Computed values

PBEsol predicts that lanthanum niobate (P-4m2) (in the LuNbO4 lattice) has a calculated band gap Eg of 0.96 eV. In experiments on unstrained LaNbO4 (monoclinic fergusonite, C2/c), the band gap is 4.35 eV (powder, UV-vis diffuse reflectance). PBEsol gives Cd3SeTe2 (P3m1) an enthalpy of formation of -0.42 eV per atom.